Calculated properties

crystal	space group	method	remark	energy of formation [eV/atom]	expt.
magnesium beryllium zinc telluride MgBeZn₂Te₄	#156	GGA-PBEsol	-	-0.45	-
LiCa2BiO	P4/mmm	r2SCAN+D3(BJ)	-	-1.85	-
Ti-Ta-W-Ag compound TiTaWAg	#99	GGA-PBEsol	-	0.06	-
trititanium tetranitride	#166	PET-OMAD-S (machine-learned potential)	-	-1.45	-
Sc-Nb-Ru compound ScNb₂Ru₃	#123	rev-vdW-DF2	-	-0.42	-
NaGeAs	#160	optB88-vdW	-	-0.33	-
V2NiPt2Pd	Pmm2	vdW-DF-cx	-	-0.45	-
Mn-Ni compound MnNi₅	#65	HSE06 hybrid DFT	-	-0.20	-
Sr-Pt-Au compound Sr₂PtAu₃	#166	GGA-PBEsol	-	-0.66	-
lutetium(III) phosphate	#125	HSE06 hybrid DFT	-	-2.98	LuPO4 (I41/amd): formation enthalpy -1956 kJ/mol (powder, 298.15 K, oxide-melt solution calorimetry)
Li2MgSiSe4	I-4	r2SCAN meta-GGA	-	-1.14	-
P₂Te₅	#43	PET-OMat-S (machine-learned potential)	-	0.14	-
Ag₂ZnGeTe₄	#82	LAK	doubtful: it includes the strain energy of another functional's geometry	-0.25	-
Mg-Cu-In compound Mg₃Cu₂In	#123	SG4	-	-0.06	-
potassium yttrium iodide K₃YI₆	#148	HSE06 hybrid DFT	-	-1.71	-
SnPbGe₂Si₈	#1	TM	doubtful: it includes the strain energy of another functional's geometry	0.13	-